Computed values

- triclinic Al7AsP4Sb2 [P1]: SevenNet-l3i5 (machine-learned potential) enthalpy of formation -0.45 eV atom⁻¹
- B20 GeRu [P2_13], uniaxial strain ε = +2% along [111]: HSE12s calculated energy gap 0.59 eV [observed: unstrained GeRu (B20 cubic, P213): band gap 0.15 eV (ceramic, electrical resistivity)]
- rhombohedral SnS2 (tin(IV) sulfide) [R-3m], -1.6% (0001) biaxial strain: HSE06+D3(BJ) volume per atom 21.3 A^3/atom
- orthorhombic Ga2InN3 [Imm2], +2% (100) biaxial strain: LDA ΔE vs. the undeformed cell 11.06 meV per atom, average in-plane stress (tensile positive) 7.226 GPa
- rhombohedral CdMgTe4Zn2 [R3m]: PBEsol elastic stiffness coefficient c13 28.01 GPa, elastic stiffness coefficient c33 79.30 GPa, elastic stiffness coefficient c44 13.76 GPa, VRH Poisson's ratio 0.329, longitudinal sound velocity v_l (polycrystalline) 3.530 km s⁻¹, transverse wave speed c_T in a polycrystalline solid 1.781 km s⁻¹
- trigonal FMnSe [P3m1], +2.25% shear, axes [11-20] and [1-100]: HSEsol maximum spin magnetic moment on a single atom 4.148 μB
- monoclinic CMoN2Ta2 [Pm]: PBEsol enthalpy of formation -0.77 eV atom⁻¹
- rhombohedral Ge2IrSr [R-3m], +0.75% (0001) biaxial strain: HSE12s volume per atom 21.3 A^3/atom
- Sr2Cu2Al [Immm]: HSE06 lowest zone-center optical phonon frequency (negative if imaginary) 89.80 cm⁻¹
- KMgSb [P4/nmm]: PET-OMAD-S (machine-learned potential) G_Hill 14.50 GPa, modulus of elasticity (Hill average) 35.96 GPa, elastic stiffness coefficient c11 50.95 GPa, elastic stiffness coefficient c12 9.32 GPa, elastic stiffness coefficient c13 13.26 GPa, elastic stiffness coefficient c33 35.37 GPa
- tetragonal CN3NbTi3 [P4mm]: PET-MAD-S 1.6 (machine-learned potential) G_Hill 148.3 GPa, modulus of elasticity (Hill average) 376.6 GPa, elastic stiffness coefficient c11 453.3 GPa, elastic stiffness coefficient c12 242.1 GPa, elastic stiffness coefficient c13 125.3 GPa, elastic stiffness coefficient c33 557.3 GPa
- tetragonal Al2NbRh [P4/mmm]: PET-OMAD-S (machine-learned potential) bulk modulus B 163 GPa